DFT results

AgCNS in R3m, +1.5% uniaxial strain along [1-100] by r2SCAN -> lowest optical phonon at the zone centre (negative if imaginary) 50.91 cm⁻¹, mean electronic relative permittivity 3.353, long-wavelength refractive index (mean over directions) 1.831
HfAu3 in I4/mmm by MACE-MPA-0 (machine-learned potential) -> lowest optical phonon at the zone centre (negative if imaginary) 85.71 cm⁻¹
CaHgF4 in P4/mmm by PBEsol -> lowest optical phonon at the zone centre (negative if imaginary) 111.7 cm⁻¹, mean electronic relative permittivity 2.925, onset of strong absorption (10 per μm) 3.957 eV, reflectance at 589 nm 7.732 %, refractive index at 589 nm 1.770, extinction coefficient at 589 nm 0.000
tetragonal GeO2 by LDA -> lowest optical phonon at the zone centre (negative if imaginary) 150.4 cm⁻¹, mean electronic relative permittivity 4.318, long-wavelength refractive index (mean over directions) 2.078, birefringence (extraordinary less ordinary index) 0.077 [experimental value: electronic permittivity 4.1 (in the basal plane), refractive index 2.05 (tetragonal, rutile); GeO2 (hexagonal, P3121): size of the birefringence 0.04]
ordered HgGe0.5Si0.5As2 in I-4, -2% uniaxial strain along [001] by PET-OMat-S (machine-learned potential) -> lowest optical phonon at the zone centre (negative if imaginary) 23.64 cm⁻¹
ZrTaNb in I4mm by PET-OMat-S (machine-learned potential) -> lowest optical phonon at the zone centre (negative if imaginary) 123.5 cm⁻¹
AlIn3N2PAs in P1 by PBEsol -> lowest optical phonon at the zone centre (negative if imaginary) 75.27 cm⁻¹
ordered Mg0.75Cd0.25O in Pmmm, -0.75% uniaxial strain along [100] by r2SCAN+D3(BJ) -> lowest optical phonon at the zone centre (negative if imaginary) 127.8 cm⁻¹, mean electronic relative permittivity 3.549, long-wavelength refractive index (mean over directions) 1.884
TaRh2 in Cmmm by r2SCAN -> lowest optical phonon at the zone centre (negative if imaginary) 86.68 cm⁻¹
Bi2OSe2 in Cmc2_1 by r2SCAN -> lowest optical phonon at the zone centre (negative if imaginary) 25.34 cm⁻¹, mean lattice thermal conductivity at 300 K 0.747 W/(m K), mean lattice thermal conductivity at 300 K with a single isotope of each element 0.748 W/(m K)
ScZn2SbO6 in R3 by r2SCAN+D3(BJ)-ATM -> lowest optical phonon at the zone centre (negative if imaginary) 104.6 cm⁻¹, mean electronic relative permittivity 4.214, long-wavelength refractive index (mean over directions) 2.053, birefringence (extraordinary less ordinary index) -0.033
SrRuO3 in I4/mcm, +0.5% biaxial strain in the (110) plane by r2SCAN -> lowest optical phonon at the zone centre (negative if imaginary) -82.81 cm⁻¹
SrAl2S4 in I422, on the lattice of BaAl2S4 by PBEsol -> lowest optical phonon at the zone centre (negative if imaginary) 55.38 cm⁻¹
BaLa2ZnSe5 in I4/mcm by PBEsol -> lowest optical phonon at the zone centre (negative if imaginary) 55.19 cm⁻¹
MoNiAl2 in Fm-3m, +1% biaxial strain in the (001) plane by EAM (force field) -> lowest optical phonon at the zone centre (negative if imaginary) 162.8 cm⁻¹
beta-MoSi2 in P6222, +1.2% biaxial strain in the (10-10) plane by PET-OMat-S+D3(BJ) (machine-learned potential) -> lowest optical phonon at the zone centre (negative if imaginary) 183.6 cm⁻¹